Simulation summary

Crystal & Space group & Theory & Remark & Volume [Å³ per atom] & experiment \\
\hline
GaGe2Ni2 & #59 & GGA-PBEsol & - & 13.9 & - \\
Hf4S5Se5Zr & #8 & rVV10 & - & 24.3 & - \\
Al3Ga2PSb4 & #8 & N12 & - & 26.6 & - \\
BrSbSe & #156 & SCAN+rVV10 & - & 29.8 & - \\
Ni4O4STe3 & #107 & GGA-PBEsol & - & 16.2 & - \\
La3O3S & #148 & SevenNet-0 (machine-learned potential) & - & 21.4 & - \\
Cs3PSe2S & Cm & r²SCAN & - & 37.0 & - \\
Sc2PdAg & P4/mmm & r²SCAN+D3(BJ)-ATM & - & 18.7 & - \\
MgY2Te4 & C2/m & r²SCAN & - & 32.6 & - \\
Fr3KBr3Cl & Amm2 & GGA-PBEsol & - & 44.7 & - \\
BaO4Y2 & #227 & GGA-PBEsol & - & 17.2 & - \\
FePZr & #62 & r²SCAN & - & 13.8 & - \\
CHfInNb & #164 & GGA-PBEsol & - & 16.3 & - \\
VCoSi & Pnma & PET-OMat-S (machine-learned potential) & - & 12.1 & volume = 12.23 Å³/atom (293 K, diffraction) \\
In2Te & #63 & r²SCAN & - & 30.8 & - \\
CdNaRbSe2 & #66 & r²SCAN & - & 30.3 & - \\
F14In6SeTe & #8 & SevenNet-0+D3(BJ) (machine-learned potential) & - & 22.1 & - \\
Au2BiIn & #187 & HSE & - & 24.1 & - \\
KRhSe2 & #160 & r²SCAN+D3(BJ) & - & 22.5 & - \\
Ga2O4Sr & #227 & r²SCAN & - & 12.6 & Ga2O4Sr (P21/c): volume = 14.42 Å³/atom (diffraction) \\
Y6P5Bi & C2/m & GGA-PBEsol & - & 23.3 & - \\
HInSnSr & #156 & PET-OMAD-S (machine-learned potential) & - & 23.7 & - \\
Ge3MoSiW & #38 & r²SCAN & - & 14.6 & - \\
KNaLi2Ti2Cr2Se8 & C2/m & GGA-PBEsol & - & 20.2 & - \\
TiW3 & #225 & PET-OMAD-S (machine-learned potential) & - & 15.5 & - \\
Hf4Al2S & P-1 & PET-OMAD-S (machine-learned potential) & doubtful: it relaxed to a cell whose proportions differ from the given one's by over 8% & 18.8 & - \\
Ir2RuSi2Ta & #107 & r²SCAN & - & 13.7 & - \\
Ir2MgRu2Sc3Zn4 & #8 & GGA-PBEsol & - & 15.3 & - \\
Pt2NiCu3 & C2/m & EAM (force field) & - & 12.1 & - \\
Br5ClKNa2Y & #1 & PET-MAD-S 1.6 (machine-learned potential) & - & 32.4 & - \\
PtZn2Zr & #216 & r²SCAN+SOC & - & 16.1 & - \\
MnS2 & #164 & rVV10 & - & 18.0 & MnS2 (Pa-3): volume = 18.76 Å³/atom (diffraction) \\